Within DFT (PBEsol), double perovskite caesium silver indium bromide (pressurized to 1.5 GPa) is found to have a lattice constant a of 10.75 Å, a density of 5.176 g/cm³, a mean distance to the nearest neighbour of 2.897 Å, a shortest distance from Cs to its first shell of neighbours of 3.800 Å, a longest distance from Cs to its first shell of neighbours of 3.800 Å and a change in volume of -4.489 %. When Cs2AgInBr6 (cubic double perovskite, Fm-3m) at ambient pressure is measured, a = 11 Å (powder, XRD).
Within DFT (r2SCAN), L12 AgPt3 is found to have a mean Fermi velocity of 4.385 10⁵ m/s.
Within PET-OMat-S (machine-learned potential), MgCu2-type Al2Sc (pressurized to 3 GPa) is found to have a volume of 17.6 Å³/atom.
Within PET-OMat-S (machine-learned potential), ScLa [P4/mmm] (-2% equibiaxial strain in (001)) (remark: without LO-TO splitting) is found to have a top optical phonon of 149 cm-1.
Within DFT (PBE), GaBAs2 [P-4m2] (remark: doubtful) is found to have a static permittivity of 14.9.
Within r²SCAN+D3(BJ), ordered In0.75Ga0.25Se [P3m1] is found to have a mean electron mass of 0.11 m_e.
Ti3SiO8 [C2/m] (+1.6% equibiaxial strain in (001)) was studied in rigid-ion Morse (force field), where its energy relative to the unstrained cell equals 6.858 meV/atom and its mean in-plane stress, positive in tension equals 6.760 GPa.
AlScIn2O6 [P-6m2] was studied in DFT (PBE), where its volume equals 12.3 Å³/atom.
SnMg2GeO6 [R3] (pressurized to 2 GPa) was studied in DFT (PBEsol), where its volume equals 10.4 Å³/atom.
Within DFT (PBE), LiBSe2 [P3m1] (remark: without LO-TO splitting) is found to have a top optical phonon of 756 cm-1.
Pb2Ag5O6 [P-31m] (+2.25% [0001]/[11-20] shear strain) was studied in PET-OMat-S (machine-learned potential), where its energy relative to the unstrained cell equals 0.256 meV/atom and its shear stress equals 0.221 GPa.
AuSbH4 [Cmmm] (pressurized to 4.5 GPa) was studied in PBE+D3(BJ), where its volume equals 10.8 Å³/atom.
Within PET-MAD-S 1.6 (machine-learned potential), Rb2PbCdF6 [P4/mmm] (remark: without LO-TO splitting) is found to have a top optical phonon of 434 cm-1.
Within DFT (PBEsol), kesterite SnCu2MgS4 is found to have a calculated band gap of 0.33 eV. In experiments on SnCu2MgS4 (I-4), the band gap is 1.55 eV (film, optical absorption).
Within PBE+D3(BJ), Sn4S5Se3 [Pm] is found to have a density of 5.094 g/cm³, a mean distance to the nearest neighbour of 2.622 Å, a lattice constant a of 6.456 Å, a lattice constant b of 3.734 Å, a lattice constant c of 11.79 Å and a β of the conventional cell of 90.22 °.
FeCo3 [Pmm2] (-0.5% biaxial strain in the (001) plane) was studied in TPSS, where its net moment equals 1.79 μB/atom.
SnBaTe2 [R-3m] was studied in MACE-MPA-0 (machine-learned potential), where its energy of formation equals -1.00 eV/atom.
Within MACE-MPA-0+D3(BJ) (machine-learned potential), AlGa2P2As [P3m1] (same cell size and shape as In2AlP2As) is found to have a bulk modulus of 36 GPa.
HfCoB [Pmma] was studied in DFT (PBE), where its net moment equals 0.00 μB/atom.
Within DFT (r2SCAN), Ni5Pt3CoFe3 [Pmmm] is found to have a net moment of 1.38 μB/atom.
Within CHGNet 0.3.0 (machine-learned potential), TaSbO5 [Cmcm] (remark: without LO-TO splitting) is found to have a top optical phonon of 930 cm-1.
Within GFN1-xTB (tight binding), HfSi5N8 [Pm] is found to have a hole mass (harmonic mean over directions) of 2.447 m_e, a shear modulus (Hill average) of 54.57 GPa, a Young's modulus (Hill average) of 147.3 GPa, a Poisson's ratio (Hill average) of 0.349 and a longitudinal speed of sound in a polycrystal of 7.449 km/s.
β-tridymite silicon(IV) oxide (-1.6% equibiaxial strain in (10-10)) was studied in DFT (PBE) (remark: doubtful), where its hole mass (harmonic mean over directions) equals 1.534 m_e.
AlGaInP3 [P3m1] was studied in DFT (PBE), where its volume equals 23.0 Å³/atom.